We ran r²SCAN on CoSnGe (Cmce) and found that its enthalpy of formation is 0.1 eV atom⁻¹.
Experiment gives MnCoGe (Pnma) a saturation moment per atom of 1.387 μB (polycrystal, 5 K, SQUID magnetometry). We ran r²SCAN on manganese cobalt germanide (MnCoGe) (P63mc) (remark: the magnetic order is undecided) and found that its magnetization M is 1.5 μB per atom.
When lanthanum palladium germanide (LaPdGe) (Pnma) is calculated with r²SCAN, the calculated density is 7.95 g/cc, the decomposition energy ΔE_d (compound minus competing phases) is 50 meV atom⁻¹, the energy of cohesion is 4.94 eV atom⁻¹ and the DOS at E_F is 0.89 per eV per atom.
We ran r2SCAN+rVV10 on V2OI2 (I4/mmm) and found that its calculated density is 5.29 g/cc, its decomposition energy ΔE_d (compound minus competing phases) is 179 meV atom⁻¹ and its energy of cohesion is 4.38 eV atom⁻¹.